First-principles data

compound, space group, case, method, result, experiment
SnSi3C2Ge2, Amm2, at 6 GPa, DFT-PBEsol, volume 15.5 Å³/atom, -
wurtzite boron nitride, -, "biaxial ε∥ = +3%, (0001) plane", DFT-PBE, volume 6.3 Å³/atom, unstrained BN (F-43m): volume 5.91 Å³/atom (diffraction)
dizirconium silicide, "I4/mcm, No. 140", "biaxial ε∥ = +4.5%, (001) plane", PET-MAD-S 1.6 (machine-learned potential), volume 20.8 Å³/atom, unstrained Zr2Si (I4/mcm): volume 19.29 Å³/atom (diffraction)
yttrium scandium nitride YScN2, "C2/m, No. 12", -, DFT-PBE, formation energy -2.00 eV/atom, -